DFT results

hybrid DFT (HSE06) run on Cd3PbSe4 (space group Pm-3m) finished: electronic density of states near the Fermi level (within about 0.2 eV) = 0.095 states/eV per atom
rVV10 run on C6H18I2N2Pd (space group C2/m, monoclinic) finished: E_f = -0.29 eV per atom
hybrid DFT (HSE06) run on Ca2LuAu7P3 (space group I-4m2, tetragonal) finished: electronic density of states near the Fermi level (within about 0.4 eV) = 0.298 states/eV per atom
AM05 run on BaSbH (space group P1), +3% biaxial strain in the (010) plane finished: computed direct gap Eg,dir = 0.364 eV
DFT (r2SCAN) run on TaGeW2Si2 (space group Amm2), at 5 GPa finished: unit-cell parameter a = 3.330 Å, length of lattice vector b = 4.258 Å, unit-cell edge length c = 12.42 Å, theoretical density = 12.78 g/cm³, mean nearest-neighbour distance = 2.560 Å, shortest Ge nearest-neighbour distance = 2.623 Å
hybrid DFT (HSE06) run on LaLuAl2O6 (space group P-3m1) finished: computed energy gap = 5.04 eV
WC run on Fe2PtNi5 (space group Cmmm, orthorhombic), ε_biax = +1.5% in the (001) plane finished: magnetic moment = 1.20 μB per atom
r²SCANh run on In2Sn2O5 (space group P-3m1, trigonal) finished: computed energy gap = 0.72 eV
DFT (r2SCAN) run on ZrTi2Pt (space group Ama2) finished: atomic volume = 17.3 Å^3/atom
DFT (PBEsol) run on ScHf2Fe9 (space group R-3m, rhombohedral), ε_biax = +1.5% in the (0001) plane finished: atomic volume = 13.1 Å^3/atom
rev-vdW-DF2 run on BaTaP2 (space group R-3m, rhombohedral) finished: electronic density of states near the Fermi level (within about 0.2 eV) = 0.592 states/eV per atom, mean Fermi speed = 4.044 10⁵ m/s
PET-OMat-S+D3(BJ) (machine-learned potential) run on Hg3ZnS2Se2 (space group Cmm2) finished: polycrystalline shear modulus in the Voigt-Reuss-Hill approximation = 16.43 GPa, Hill-averaged Young's modulus = 44.75 GPa, Poisson's ratio (Hill) = 0.362, speed of sound (longitudinal, polycrystalline) = 3.263 km/s, transverse elastic wave velocity in the polycrystal = 1.517 km/s, Debye temperature ΘD from the average sound velocity = 172.0 K
PET-OMat-S+D3(BJ) (machine-learned potential) run on stannite Cu2CdGeSe4 (space group I-42m, tetragonal), -4.5% biaxial (100) strain at constant perpendicular cell length finished: elastic strain energy = 42.74 meV per atom, direction-averaged in-plane stress σip (positive for tension) = -7.309 GPa
MS-PBEl run on SrMg3PbN4 (space group Cm) finished: electron effective mass = 0.14 m_0
DFT (r2SCAN) run on W2Pd2AgAu (space group Imma, orthorhombic) finished: electronic density of states near the Fermi level (within about 0.4 eV) = 0.441 states/eV per atom
DFT (r2SCAN) run on NiTiO3 (space group Pnma) finished: atomic volume = 9.8 Å^3/atom [experiment: NiTiO3 (R-3): volume 10.11 Å³/atom (diffraction)]
DFT (r2SCAN) run on Sr2RuMnO6 (space group I4/m, tetragonal) (remark: not the ground state; doubtful: the run may have ended in a false, metastable or unconverged electronic or spin state) finished: magnetic moment = 0.32 μB per atom
DFT (PBEsol) run on CaYSeS (space group R3m, rhombohedral) finished: electronic density of states near the Fermi level (within about 0.2 eV) = 0.343 states/eV per atom, mean Fermi speed = 6.337 10⁵ m/s
DFT (r2SCAN) run on GaAl4As4Sb (space group Imm2), +1.5% biaxial strain in the (001) plane finished: electron effective mass = 0.17 m_0
DFT (r2SCAN) run on C10H10CuN2S8 (space group P-1, triclinic) (remark: doubtful: it includes the strain energy of another functional's geometry) finished: E_f = -0.01 eV per atom
LAK run on LuScTa2O8 (space group P2), +0.75% biaxial strain in the (100) plane (remark: doubtful) finished: electron effective mass = 1.84 m_0
PBEsol+D3(BJ) run on In2Pb7 (space group P-31m, trigonal), using the In2Sn7 cell parameters finished: electronic density of states near the Fermi level (within about 0.2 eV) = 0.406 states/eV per atom
DD-RSH-CAM run on Sr3Fe3Si2NbO14 (space group P321), spins up-up-down finished: magnetic moment = 0.22 μB per atom
DFT (PBEsol) run on Bi-IV, +1.5% uniaxial deformation along [001] finished: unit-cell parameter a = 11.27 Å, length of lattice vector b = 6.629 Å, unit-cell edge length c = 6.633 Å, theoretical density = 11.21 g/cm³, mean nearest-neighbour distance = 3.300 Å, shortest Bi nearest-neighbour distance = 3.251 Å [experiment: Bi (Cmce): a = 4.53, c = 4.87 Å (film, 1 layer, 295 K, STM, on the paper's own axes); unstrained Bi (R-3m): density 9.78 g/cm³]